Simulation summary

Compound & Space group & System & Method & Remark & ω_max(Γ) [cm-1] & expt. \\
\hline
Nb2O5 & Cmmm & - & MACE-MPA-0 (machine-learned potential) & without LO-TO splitting & 757 & Nb2O5 (H, P2/m): highest zone-centre phonon 995 cm⁻¹ (298 K) \\
cadmium copper oxide (CdCuO2) & #123 & - & MACE-MPA-0 (machine-learned potential) & without LO-TO splitting & 514 & - \\
Fe14CoNi intermetallic & #65 & - & MACE-MPA-0 (machine-learned potential) & without LO-TO splitting & 265 & - \\
SnSi3C4 & Amm2 & +1.6% uniaxial strain along [100] & GFN1-xTB (tight binding) & without LO-TO splitting & 809 & - \\
YScInN3 & I4mm & +1% biaxial strain in the (100) plane & r²SCAN & without LO-TO splitting & 580 & - \\
GeSi & #53 & +3% shear strain between [100] and [010] & PBE & without LO-TO splitting & 477 & Si0.5Ge0.5 (diamond-type random alloy, Fd-3m): highest zone-centre phonon 490 cm⁻¹ (film, 300 K, Raman scattering) \\
As2S11Se3 & #2 & - & PET-OMat-S+D3(BJ) (machine-learned potential) & without LO-TO splitting & 414 & - \\
Mg2O6SiSn & #146 & - & SevenNet-0 (machine-learned potential) & without LO-TO splitting & 675 & - \\
barium calcium tin oxide (BaCaSn2O6) & #123 & - & rigid-ion Morse (force field) & without LO-TO splitting & 790 & - \\
PdNiS2 & Pmm2 & - & PET-OMat-S (machine-learned potential) & without LO-TO splitting & 408 & - \\
lanthanum ruthenium silicide (LaRu2Si2) & #139 & - & PET-OMat-S (machine-learned potential) & without LO-TO splitting & 382 & - \\
AsGaInSb & #160 & at 6 GPa & PET-OMat-S (machine-learned potential) & without LO-TO splitting & 262 & - \\